DFT results

Task: estimate the r2SCAN with the coupling to phonons result for Y3Sc6Tl2PbC3 (P4/mmm, tetragonal).
Answer: Sommerfeld coefficient γ in r2SCAN 12.51 mJ/(mol K²)

Q: What does DFT-r2SCAN give for Ba8Pt3As (P-3m1, trigonal)?
A: The formation energy is -0.8 eV per atom.

Q: What does DFT-HSE06 give for LaYS3 (R3c)?
A: The calculated band gap is 3.5 eV.
Experiment gives LaYS3 (P21/m) a band gap of 2.0 eV (at an unstated temperature).

Q: What does DFT-PBEsol give for chalcopyrite-type CuPN2 (temperature: 300)?
A: The rise in the lattice thermal conductivity in PBEsol at 300 K with one isotope of each element is 0.4 %.

Task: estimate the DFT-r2SCAN result for Zn2(NH2)F3 (Cm, monoclinic).
Answer: electronic permittivity by r2SCAN 2.49

Task: estimate the DFT-HSE06 result for HoBiHg2O6 (R-3, rhombohedral) (remark: 4f levels left out).
Answer: calculated band gap 1.9 eV

Task: estimate the r2SCAN+rVV10 result for LiLa2O2(PO4) (C2, monoclinic).
Answer: density 5.14 g/cm³, energy above competing phases 42 meV/atom and cohesive energy 6.32 eV/atom

Task: estimate the DFT-r2SCAN result for CsSbF6 (R-3, rhombohedral).
Answer: net magnetic moment 0.0 μB per atom

Task: estimate the DFT-HSE06 result for BaInPbH (P3m1, trigonal).
Answer: calculated least direct gap 0.15 eV, density 6.94 g/cm³ and energy above competing phases 1 meV/atom

Task: estimate the DFT-r2SCAN result for Ni2In3 (P-3m1, trigonal).
Answer: logarithmic mean energy of the phonons that couple in r2SCAN 14.5 meV and product of λ and the phonons' mean square energy in r2SCAN 44 meV²

Task: estimate the DFT-PBEsol result for LaIrCd2 (Cmcm, orthorhombic).
Answer: volume 22 Å³ per atom

Q: What does DFT-r2SCAN give for RhIrBeB2 (P4/nmm, tetragonal)?
A: The net magnetic moment is 0.0 μB per atom.

Task: estimate the r2SCAN+rVV10 result for YOS (I4/mmm, tetragonal).
Answer: net magnetic moment 0.0 μB per atom

Q: What does DFT-PBEsol give for Ba5Zn3Al2Bi (P-6m2)?
A: The net magnetic moment is 0.0 μB per atom.

Q: What does DFT-r2SCAN give for spinel CdGa2O4 (Fd-3m, cubic)?
A: The density-of-states mass of the electrons is 0.24 mₑ, the electron mass in the lightest direction is 0.24 mₑ, the electron mass in the heaviest direction is 0.24 mₑ, the electrons' distance to the next band at their edge is 4.33 eV, the density-of-states mass of the holes is 12.84 mₑ and the hole mass in the lightest direction is 1.72 mₑ.

Task: estimate the DFT-r2SCAN result for YCoSn (Pnma, orthorhombic).
Answer: spin polarisation of the current, negative for the minority spin 0.0 %, lowest plasma frequency of any direction 1.38 eV, highest plasma frequency of any direction 1.66 eV, resistivity times mean free path 44.7 10⁻¹⁶ Ω m², resistivity times mean free path, along the best axis 41.6 10⁻¹⁶ Ω m² and resistivity times mean free path, along the worst axis 50.1 10⁻¹⁶ Ω m²

Q: What does r2SCAN+rVV10 give for HCl (Cmc21, orthorhombic)?
A: The net magnetic moment is 0.0 μB per atom.

Q: What does DFT-r2SCAN give for CsNbO3 (P21/c, monoclinic)?
A: The density is 4.79 g/cm³, the energy above competing phases is -37 meV/atom and the cohesive energy is 5.86 eV/atom.

Q: What does a calculation of masses (PBEsol's bands fitted to HSE06's, with spin-orbit coupling) give for InGa2AsP2 (Imm2, orthorhombic) (carriers: holes)?
A: The mean hole mass in HSE06 is 0.31 mₑ, the hole mass in HSE06, in the lightest direction is 0.14 mₑ, the hole mass in HSE06, in the heaviest direction is 1.77 mₑ, the density-of-states mass of the holes in HSE06 is 0.41 mₑ, the assured density-of-states mass of the holes in HSE06 is 0.41 mₑ and the complexity factor of the holes in HSE06 is 1.5.

Task: estimate the DFT-r2SCAN result for SnWO4 (C2/c, monoclinic).
Answer: volume 15 Å³ per atom
Experimentally, SnWO4 (Pnna) has a volume of 13.65 Å³/atom (diffraction).

Task: estimate the r2SCAN+rVV10 result for HgF2 (Fm-3m, cubic).
Answer: density 9.42 g/cm³, energy above competing phases 8 meV/atom and cohesive energy 2.49 eV/atom
Experiment gives it a cohesive energy of 2.25 eV per atom (heats of formation).

Q: What does r2SCAN+U give for Li2MoF5 (I4/m)?
A: The largest atomic moment is 1.76 μB, the magnetisation is 0.00 T and the lead of parallel spins over the best other order is -13 meV per magnetic atom.

Q: What does DFT-HSE06 give for K3VTe2S2 (Fmm2, orthorhombic)?
A: The calculated least direct gap is 1.56 eV.

Task: estimate the r2SCAN+rVV10 result for Na2Te2 (Pbam, orthorhombic).
Answer: formation energy -0.8 eV per atom
When NaTe (phase not stated) is measured, the formation enthalpy is -173.3 kJ/mol.